Computed values

In experiments on NiTiO3 (R-3) at ambient pressure, the saturation moment per atom is 0.446 μB (in a saturating field, 1.5 K, pulsed-field magnetisation). According to WC, ilmenite NiTiO3 [R-3] (at 12 GPa) has a magnetization M of 0.4 μ_B/atom.
At the SG4 level, MgGe₂O₅ [Cmcm, #63] shows a V/N of 11 Å³ per atom.
At the PET-MAD-S 1.6 (machine-learned potential) level, Mg4SeSTe2 [Ama2] shows an aggregate shear-wave velocity V_S of 2.174 km/s and a Θ_D (elastic) of 237.0 K.
According to TASK, IrCuZnGa [I4̄m2, #119] (+1.2% equibiaxial strain in (001)) has a calculated band gap of 0.0 eV.
At the SevenNet-l3i5 (machine-learned potential) level, Sr₂ScAuO₆ [Fm3̄m, #225] shows a polycrystalline longitudinal sound velocity of 5.864 km/s, an aggregate shear-wave velocity V_S of 3.206 km/s and a Θ_D (elastic) of 447.6 K.
At the HSE06 level, Sr2TeSeV4O16 [C2/m] (+1.5% uniaxial strain along [100], other dimensions held) shows a calculated band gap of 2.5 eV.
According to r2SCAN, Zr₂Se₃ [R3̄, #148] has a density of states within about 0.2 eV of the Fermi energy of 0.422 states/eV per atom.
According to PBEsol, Lu₂NbVO₈ [C2, #5] (remark: doubtful) has an extinction coefficient at 193 nm of 1.193.
According to HSE06, Mn₂FeCoC₄ [I4̄, #82] has a magnetization M of 0.7 μ_B/atom.
According to PBEsol, Pt4GeTe5 [R-3m] (+2.4% biaxial strain in the (11-20) plane) has a density of states within about 0.2 eV of the Fermi energy of 0.490 states/eV per atom, an energy difference ΔE with respect to the unstrained lattice of 11.75 meV atom⁻¹ and an average of the two in-plane principal stresses (tension taken as positive) of 3.456 GPa.
At the HSE06 level, Cs₂NaNF₆ [Fm3̄m, #225] (3 GPa) shows a V/N of 15 Å³ per atom.
At the mBEEF level, MoRu [Pm3̄m, #221] shows a density of states within about 0.2 eV of the Fermi energy of 1.301 states/eV per atom, a ⟨v_F⟩ of 4.727 10⁵ m/s, a spin polarisation in the vicinity of the Fermi level of 23.69 % and a largest local spin magnetic moment μ_spin of 0.572 μ_B.
At the TM level, Sc3S4 [I-43d] shows a density of states within about 0.4 eV of the Fermi energy of 0.631 states/eV per atom.
At the HSE12s level, TiSe [P6̄m2, #187] shows a density of states within about 0.2 eV of the Fermi energy of 0.121 states/eV per atom.
According to SevenNet-l3i5 (machine-learned potential), Y₄PdGa₃ [Imm2, #44] has a formation energy per atom of -0.7 eV atom⁻¹.
According to MACE-MPA-0 (machine-learned potential), SrCaTi4O8 [Amm2] has a V/N of 11 Å³ per atom.